crystal, symmetry, system, functional, remark, result, experimental value
hexagonal In3ClBr2, "P-6m2, #187", -, DFT (r2SCAN), -, calculated direct band gap 1.488 eV, -
monoclinic Ni4GeSi3, "Pm, #6", +2% uniaxial deformation along [010], DFT-PBEsol, -, a 5.099 Å; b 3.462 Å; lattice constant c 5.517 Å; density ρ 6.678 g cm⁻³; average nearest-neighbor distance ⟨dNN⟩ 2.279 Å; shortest Ge nearest-neighbour distance 2.324 Å, -
Ni3PtSi4, Pm, -1.2% uniaxial strain along [001], DFT (r2SCAN), -, longest Si–neighbour distance in the first coordination sphere 2.767 Å; mean lateral strain ε_lat 0.384 %, -
SnSSe, P-3m1, +1.5% biaxial strain in the (0001) plane, HSE06@PBE, -, calculated direct band gap 1.556 eV, -
monoclinic SnSi3O8, "C2/m, #12", +2% uniaxial deformation along [010], DFT-PBEsol, doubtful: it includes the strain energy of another functional's geometry, strain energy 8.047 meV per atom, -
orthorhombic W2MoSi6, "C222, #21", +1.2% (100) biaxial strain, PET-OMat-S (machine-learned potential), -, lowest optical-branch frequency at the BZ center (negative for an imaginary mode) 135.2 cm-1, -
wurtzite AlAs, -, -, DFT (LDA), -, atomic volume 22.3 A^3/atom, AlAs (F-43m): volume = 22.67 Å³/atom (diffraction)
MnP-type NiSi, "Pnma, #62", +1.5% (001) biaxial strain, MACE-MPA-0 (machine-learned potential), -, atomic volume 12.2 A^3/atom, unstrained NiSi (Pnma): volume = 12.09 Å³/atom (diffraction)